Computed values

COS (R3m), at 0.5 GPa by r2SCAN+D3(BJ) → V/N 19.6 Å3/atom
Ni6CuAgAl4 (I4/mmm) by HSE → V/N 12.0 Å3/atom
Nb3Sb (Pm-3n), +2% uniaxial strain along [001] by GGA-PBEsol → V/N 18.1 Å3/atom; vs measured: unstrained Nb3Sb (Pm-3n): volume 18.19 Å³/atom (diffraction)
anti-K2NiF4-type Ca4As2O, +0.75% biaxial strain in the (100) plane by HSE → V/N 23.0 Å3/atom
Mn8C (Fm-3m) by MACE-MPA-0 (machine-learned potential) → V/N 10.8 Å3/atom
Pd7Ni2Sn2Sb (P-3m1), at 8 GPa by r²SCAN → V/N 14.9 Å3/atom
ordered Ge0.5Si3.5C (Imm2), at 6 GPa by GGA-PBEsol → V/N 13.7 Å3/atom
PtTaNbTe6 (Cm), -1.5% biaxial strain in the (001) plane by r2SCAN+rVV10 → V/N 26.7 Å3/atom
Mg6S2SeTe3 (P3m1) by GGA-PBEsol → V/N 28.2 Å3/atom
rock-salt ZnS (Fm-3m), -1.6% biaxial strain in the (001) plane by GGA-PBEsol → V/N 15.6 Å3/atom; vs measured: unstrained ZnS (10-layer polytype, P63mc): volume 19.76 Å³/atom (diffraction)
monoclinic Cu2GeS3, -3% biaxial strain in the (100) plane by GGA-PBEsol → V/N 17.3 Å3/atom
CsSn2Br5 (I4/mcm), -1.5% uniaxial strain along [110] by r²SCAN → V/N 35.6 Å3/atom; vs measured: unstrained CsSn2Br5 (I4/mcm): volume 34.36 Å³/atom (diffraction)
L10 FeNi, -2.4% uniaxial strain along [001] by r2SCAN-L → V/N 11.1 Å3/atom; vs measured: unstrained FeNi (P4/mmm): volume 11.49 Å³/atom (diffraction)
CaNbB4 (P6/mmm) by PET-OMat-S (machine-learned potential) → V/N 10.6 Å3/atom
CoCu6 (C2/m) by EAM (force field) → V/N 11.7 Å3/atom
TaPd2Cu (I4/mmm) by HISS → V/N 14.4 Å3/atom
Ru8Si (I4/mmm) by GFN1-xTB (tight binding) → V/N 14.2 Å3/atom
Ti4CoHg (P4/mmm) by mBEEF → V/N 16.1 Å3/atom
Cu4In2Sn (R-3m), at 12 GPa by PET-OMAD-S (machine-learned potential) → V/N 15.1 Å3/atom
C6H4BBrO2 (C2/c), -0.75% biaxial strain in the (001) plane by r2SCAN+D3(BJ) → V/N 11.5 Å3/atom; vs measured: unstrained C6H4BBrO2 (C2/c): volume 12.09 Å³/atom (120 K, diffraction)
Mg2Ir4InGe3 (P-4m2) by HSE → V/N 17.5 Å3/atom
Li2TeCl6 (P-31m) by rev-vdW-DF2 → V/N 23.4 Å3/atom
D022 NbPd3 (I4/mmm), -1.5% biaxial strain in the (110) plane by r²SCAN → V/N 15.0 Å3/atom; vs measured: unstrained NbPd3 (I4/mmm): volume 15.01 Å³/atom (diffraction)
Pd9CuSn2 (P4/mmm), -2% uniaxial strain along [110] by PET-OMat-S (machine-learned potential) → V/N 15.8 Å3/atom
hexagonal HfB2, +2% uniaxial strain along [0001] by CHGNet 0.3.0 (machine-learned potential) → V/N 10.1 Å3/atom; vs measured: unstrained HfB2 (P6/mmm): volume 9.90 Å³/atom (diffraction)
Sr5Mn5O13 (P4/m) by GGA-PBEsol (remark: not the ground state) → V/N 12.1 Å3/atom; vs measured: volume 12.29 Å³/atom (293 K, diffraction)
Zn2Ge2PAs3 (P1), C2 order by r²SCAN → V/N 21.8 Å3/atom
Pb2CuInO3S (P4/nmm) by GGA-PBEsol → V/N 16.0 Å3/atom
K3BrI2 (Imm2) by PET-OMAD-S (machine-learned potential) → V/N 55.9 Å3/atom
PtCoNi (P3m1) by r²SCAN → V/N 12.6 Å3/atom
Hf5In11 (P4mm) by r²SCAN → V/N 21.8 Å3/atom
YNiIn (P-62m), +1% biaxial strain in the (10-10) plane by GGA-PBEsol → V/N 19.6 Å3/atom